Computed values

Calculations on trigonal Sn7Si5 (P3m1) (under biaxial strain of -3% in the (0001) plane) with PBEsol yield a calculated band gap Eg of 0.00 eV.
Calculations on orthorhombic GeTiCSn (Pmm2) with PBE yield a largest C–ligand distance in the first coordination shell of 2.169 Å.
Calculations on trigonal Te (P3121) with PBEsol (remark: doubtful) yield an elastic stiffness coefficient c44 of 58.22 GPa, a Hill-averaged Poisson ratio of 0.256, a longitudinal acoustic velocity (polycrystalline average) of 3.659 km/s, a transverse sound velocity vt of the polycrystalline aggregate of 2.097 km/s and a θD^el of 217.3 K. In experiments on it, the C44 is 31.4 GPa (trigonal, single crystal), the Poisson's ratio is 0.33 (hexagonal), the longitudinal speed of sound is 2610 m/s (hexagonal, 293 K), the transverse speed of sound is 1.41 km/s (polycrystal, 98% dense, ultrasonic pulse-echo) and the Debye temperature is 153 K (low-temperature value).
Calculations on monoclinic NbVGa6 (C2/m) (strained +2.25% in shear between [100] and [010]) with LDA yield a calculated band gap Eg of 0.00 eV.
Calculations on tetragonal Be3MgO4 (I-42m) with PBE yield an elastic stiffness coefficient c33 of 232.6 GPa, an elastic stiffness coefficient c44 of 140.8 GPa, a Hill-averaged Poisson ratio of 0.265, a longitudinal acoustic velocity (polycrystalline average) of 10.27 km/s, a transverse sound velocity vt of the polycrystalline aggregate of 5.806 km/s and a θD^el of 956.1 K.
With PET-OMat-S (machine-learned potential), we obtain for β-CoAl a cell volume per atom of 11.6 Å³ per atom.
Calculations on Ta3NbC4 (R-3m) (-1.5% biaxial strain in the (0001) plane) with LDA yield a calculated band gap Eg of 0.00 eV.
Calculations on ZrO2 (I41/amd) (on the lattice of TiO2) with PBE yield a static dielectric constant of 22.7. Experimentally, unstrained ZrO2 (phase not stated) has a static permittivity of 25.
With LDA, we obtain for zinc-blende GaAs (F-43m) a cell volume per atom of 22.3 Å³ per atom. Experiment gives GaAs (F-43m) a volume of 22.59 Å³/atom (diffraction).
With r2SCAN, we obtain for HoP (Fm-3m) (remark: not the ground state) a density of states N(E) averaged over approximately EF ± 0.2 eV of 0.073 states/eV per atom, a spin polarisation near the Fermi level of 24.72 % and a highest spin magnetic moment among all atomic sites of 3.882 Bohr magnetons. As measured, it has an ordered moment of 8.8 μB (NaCl type, for Ho, low temperature, neutron diffraction).
With PET-OMAD-S (machine-learned potential), we obtain for orthorhombic In2Al2N3P (Pmm2) a cell volume per atom of 14.8 Å³ per atom.
Calculations on hexagonal Sb2Te (P-3m1) (+0.5% biaxial strain in the (0001) plane) with r2SCAN+rVV10 (remark: doubtful) yield a density of states N(E) averaged over approximately EF ± 0.2 eV of 0.088 states/eV per atom.
Calculations on monoclinic SbNbH8 (C2/m) with PBE+D3(BJ) yield a mean first-shell distance at the H site of 1.710 Å.
Calculations on Zr2CSi (Pmm2) with PET-MAD-S 1.6 (machine-learned potential) yield a cell volume per atom of 16.9 Å³ per atom.
Calculations on hexagonal InGaS2 (P-6m2) (under biaxial strain of +4.5% in the (0001) plane) with MACE-MPA-0+D3(BJ) (machine-learned potential) yield a strain energy per atom of 30.16 meV atom⁻¹ and a direction-averaged in-plane stress σip (positive for tension) of 4.096 GPa.
With PET-OMat-S (machine-learned potential), we obtain for tetragonal GaAl6Sb7 (I-4m2) a lowest ω_opt(Γ) (< 0 if imaginary) of 38.82 1/cm.